DFT results

At the DFT (PBE) level, a (11-20) slab of trigonal ordered Sc0.5Al0.5N (P3m1) (slab thickness = 8.3 Å) shows a surface energy γ of 1.39 J/m².
According to DFT-LDA, a nanosheet of monoclinic ordered Hf0.5Ti0.5SSe (P2/m) (2-layer stack) has a work function Φ of 5.75 eV.
According to PBE+D3(BJ), a (11-20) slab of rhombohedral ordered Ga0.5Al0.5P (R3m) (slab thickness = 7.8 Å) has an ionization energy of 5.61 eV.
According to PET-OMat-S (machine-learned potential), a neutral vacancy on the Si sublattice (next to 1 Nb and 3 Te) in monoclinic ScSi2NbTe8 (Cm) (36-atom cell, μi = μi(pure element)) has a ΔEf of 1.47 eV.
At the DFT (PBEsol) level, a (100) slab of orthorhombic TiSi (titanium monosilicide) (Cmmm) (slab thickness = 9.0 Å) shows a surface energy γ of 1.78 J/m².
According to DFT (PBEsol), a (10-10) slab of rhombohedral RhCo (R-3m) (slab thickness = 4.6 Å) (remark: doubtful: it includes the strain energy of another functional's geometry) has a surface energy γ of 2.81 J/m².
At the MACE-MPA-0 (machine-learned potential) level, a neutral N vacancy (site 8 of 8) in ZrGe2Si3N8 (Pm) (42-atom cell, from the pure elements) shows a ΔEf of 2.08 eV.
At the PET-OMAD-S (machine-learned potential) level, Sn3Si3N8 (Pm) shows a formation energy of -0.41 eV per atom.
At the optB88-vdW level, tetragonal ordered W0.5Mo0.5Si2 (P4/mmm) shows an average DOS within approximately ±0.2 eV of the Fermi level of 0.083 states/eV per atom.
At the DFT (PBE) level, a (100) slab of orthorhombic GeSc2Se2Te2 (Imm2) (slab thickness = 5.7 Å) shows a surface energy γ of 0.10 J/m².
At the DFT (PBEsol) level, a neutral vacancy on the Al sublattice in tetragonal RuNiAl2 (P4/mmm) (32-atom cell, μi = μi(pure element)) shows a ΔEf of 3.86 eV.
According to optB88-vdW, a neutral vacancy on the Se sublattice in hexagonal NbMoS2Se2 (P-6m2) (24-atom cell, μi = μi(pure element)) (remark: doubtful: it includes the strain energy of another functional's geometry) has a ΔEf of 2.69 eV.
At the DFT (PBE) level, AlB2-type CaGa2 shows a mean atomic volume of 23.4 Å³ per atom.
At the DFT (PBEsol) level, the (11-20) surface of BaTaSbO6 (P312) (8.1 Å film) shows a surface energy γ of 1.01 J/m².
According to PBE+D3(BJ), a nanosheet of epsilon-indium(II) selenide (P-6m2) (layer count 1) has a theoretical smallest valence-to-conduction band gap at the same k-point of 1.692 eV. Experimentally, InSe (P-6m2) has an optical gap of 1.9 eV (film, 2 layers, 300 K, photoluminescence).
According to DFT (PBEsol), a (100) slab of η2-AlCu (C2/m) (slab thickness = 18.7 Å) has an average distance from each atom to its closest neighbor of 2.447 Å, an extent of the slab's atomic coordinates along the surface normal of 17.12 Å and a separation of the closest pair of atoms of 2.380 Å.
At the PET-OMat-S+D3(BJ) (machine-learned potential) level, a (100) slab of tetragonal Hg3SeTe2 (I-4m2) (slab thickness = 4.5 Å) shows a surface energy γ of 0.24 J/m².
According to HSE06@PBE, a sheet of InGaSeTe (P3m1) (2 layers) has a theoretical smallest valence-to-conduction band gap at the same k-point of 1.113 eV.
According to r2SCAN meta-GGA, the (11-20) surface of SnSi5 (P3m1) (6.0 Å film, hydrogen-capped) has an electron affinity χ of 3.28 eV.
At the HSE03 level, a neutral Pd vacancy in Cs2PdI6 (Fm-3m) (36-atom cell) (remark: doubtful) shows a net spin magnetisation per cell of 4 μB.
According to Stillinger-Weber (force field), Hg2ZnTeS2 (Imm2) has an incompressibility of 66 GPa.
At the r2SCAN meta-GGA level, a sheet of Cr2I3Br3 shows a total magnetic moment per atom of 0.75 μB/atom.
According to DFT (PBE), orthorhombic FeCoP (Pnma) (remark: doubtful: the average over energy may be far from the value at the Fermi level itself, and can even change the other way) has an average DOS within approximately ±0.4 eV of the Fermi level of 0.623 states/eV per atom.
According to DFT (PBE), a (111) slab of fcc cobalt metal (slab thickness = 8.1 Å) has a total magnetic moment per atom of 1.67 μB/atom.